DFT results

Compound & Symmetry & observed & Theory & Result \\
\hline
C15 ZrFe2 & - & ordered moment 0.32 μB (for Zr, opposite to the moments of iron, at 4.2 K, by polarised neutron diffraction, on a single crystal), ordered moment 2.11 μB (single crystal, for Fe, 4.2 K, polarized and unpolarized neutron diffraction) & revTPSS & spin moment of zirconium 0.38 μB; spin moment of iron 1.89 μB \\
Zr2Co & I4/mcm & - & HSE06+D3 & spin moment of zirconium 0.00 μB; spin moment of cobalt 1.54 μB \\
C15 ZrCo2 & Fd-3m & - & r2SCAN+rVV10 & spin moment of zirconium 0.33 μB; spin moment of cobalt 1.37 μB \\
AuBe5-type ZrNi5 & F-43m & - & B3LYP & spin moment of zirconium 0.22 μB; spin moment of nickel 0.88 μB \\
Zr3Al & Pm-3m & - & BEEF-vdW & spin moment of zirconium 0.00 μB \\
CsCl-type zirconium cobalt & - & - & r2SCAN+D3 & spin moment of zirconium 0.20 μB; spin moment of cobalt 1.47 μB \\
ZrAu2 & I4/mmm & - & r2SCAN+rVV10 & spin moment of zirconium 0.21 μB \\